- MnSe (No. 129): DFT-HSE06 largest spin moment on one atom 4.275 μB
- InS (No. 58), point defect Si(S), 1 in 16: DFT-r2SCAN calculated widest gap near the Fermi level 1.632 eV, calculated gap between filled and empty levels 1.632 eV; vs lab value: undoped InS (Pnnm): band gap = 1.9 eV (single crystal, 300 K, optical measurements)
- Mg4Au2Sn(0001) slab (No. 166), 7.7 Å film: PET-MAD-S 1.6 (machine-learned potential) surface energy 0.84 J/m2
- Pd2AuAgSn4 (No. 164): DFT-HSE06 (remark: doubtful: it includes the strain energy of another functional's geometry) formation energy -0.34 eV/atom
- La2SnO(001) slab (No. 129), 9.2 Å film: SOGGA calculated band gap 0.00 eV
- Np2SO (No. 123): MS-PBEl net magnetic moment 1.80 μB/atom
- ZrFe3B2 (P6/mmm), N substituting for B, 1 in 12: DFT-r2SCAN (remark: doubtful: it includes the strain energy of another functional's geometry) substitution energy 1.00 eV
- TiRuRhZn(110) slab (No. 99), 6.5 Å film: r²SCAN+SOC density of states within about 0.2 eV of the Fermi level 0.686 states/eV per atom
- InGa4AsSb4(11-20) slab (No. 160), 8.6 Å film: PET-OMat-S (machine-learned potential) surface energy 0.38 J/m2
- CaLa2Pt2PdSn3(110) slab (No. 38), 7.9 Å film: HISS (remark: doubtful) density of states within about 0.2 eV of the Fermi level 0.425 states/eV per atom
- Nb4ZnSnC2 (No. 187): PET-MAD-S 1.6 (machine-learned potential) volume 15.1 Å³/atom
- Ti4TaN4(100) slab (No. 87), 6.6 Å film: DFT-HSE06 work function 2.80 eV
- SrPd6Si4 (No. 187), point defect Ag(Pd) (12-fold site), 1 in 18: DFT-HSE06 (remark: doubtful: it includes the strain energy of another functional's geometry) substitution energy 1.74 eV
- ScBi4SbTe9 (No. 8): SevenNet-l3i5+D3(BJ) (machine-learned potential) (remark: without LO-TO splitting) highest zone-center phonon frequency 206 cm-1
- TiTa2Sb (No. 131), point defect Mg(Ti), 1 in 8: DFT-r2SCAN lattice constant a 5.293 Å, lattice constant c 5.212 Å, mean distance from the doped site to its 2 nearest neighbours 2.700 Å, change in volume per atom 0.566 %
- BaRhBiO6(11-20) slab (No. 149), 5.4 Å film: SevenNet-l3i5 (machine-learned potential) surface energy 0.67 J/m2